Calculated properties

| Formula | Space group | System | Functional | Remark | Result | experiment |
|---|---|---|---|---|---|---|
| Sn3Bi2 | No. 224 | under uniaxial strain of +1.5% in the [111] direction | DFT-PBE | - | ΔE vs. the undeformed cell 0.040 meV atom⁻¹; uniaxial stress (tension positive) -0.033 GPa | - |
| KBiHfTiO6 | F-43m | - | DFT-PBEsol | doubtful | electron effective mass 0.28 m0 | - |
| SbGaAs2 | No. 160 | - | r2SCAN+rVV10 | - | calculated E_gap 0.00 eV | - |
| ordered RuGe0.25Si0.75 | No. 146 | (0001) in-plane biaxial strain of +2%, no out-of-plane cell relaxation | DFT-PBEsol | - | lowest Γ-point phonon frequency excluding acoustic modes (imaginary reported as negative) 141.7 cm-1 | - |
| Ti2CN | Cmmm | - | LAK | - | calculated E_gap 0.00 eV | - |
| LiYPCl | No. 160 | biaxial ε_∥ = +0.75%, (0001) plane | PBE+D3(BJ) | - | lattice strain Δd/d_0 of the (0001) planes -0.484 % | - |
| PrMn3C2 | No. 191 | - | PET-OMat-S (machine-learned potential) | - | Hill-averaged shear modulus G_H 93.73 GPa; Young's modulus E in the Hill approximation 242.8 GPa; elastic modulus C11 317.7 GPa; elastic modulus C12 177.6 GPa; elastic modulus C13 126.2 GPa; elastic modulus C33 292.0 GPa | - |
| CdZnTe2 | P-4m2 | on the lattice of HgZnTe2 | DFT-PBE | - | elastic modulus C33 54.66 GPa; elastic modulus C44 23.27 GPa; Poisson's ratio from the Hill-averaged bulk and shear moduli 0.303; v_L (polycrystal) 3.382 km/s; shear sound speed (polycrystalline) 1.800 km/s; elastic Debye temperature θ_D 186.0 K | - |
| LiCdF3 | No. 221 | - | DFT-PBEsol | - | lowest Γ-point phonon frequency excluding acoustic modes (imaginary reported as negative) -227.8 cm-1; average high-frequency dielectric constant 2.260; long-wavelength refractive index n_∞ averaged over polarisation directions 1.503; birefringence Δn (n_e − n_o) 0.000 | - |
| B2 YRh | - | under uniaxial strain of -1.5% in the [001] direction | PET-OMAD-S (machine-learned potential) | - | V/N 19.2 Å³ per atom | unstrained YRh (Pm-3m): volume 19.77 Å³/atom (diffraction) |
| Ge2SiC | No. 156 | at a pressure of 1.5 GPa | rev-vdW-DF2 | - | V/N 16.1 Å³ per atom | - |
| ordered Ba0.5Sr0.5Mn2O4 | No. 71 | - | PBE+U | - | net magnetization 0.00 μ_B/atom | - |
| ordered Si0.5Ge0.5 | No. 164 | biaxial ε_∥ = +2.4%, (11-20) plane | DFT-PBE | - | ΔE vs. the undeformed cell 13.15 meV atom⁻¹; avg. in-plane stress (+ = tension) 3.880 GPa | - |
| Ge5C7 | No. 8 | - | DFT-PBEsol | - | D(E) averaged from about 0.4 eV below to about 0.4 eV above E_F 0.105 states/eV per atom | - |
| LiAuRe2O8 | No. 82 | - | DFT-PBE | doubtful: it includes the strain energy of another functional's geometry | ΔH_f -1.41 eV atom⁻¹ | - |
| ScCr3ZnO8 | No. 186 | - | PBE+U | - | maximum local spin moment 2.600 μB | - |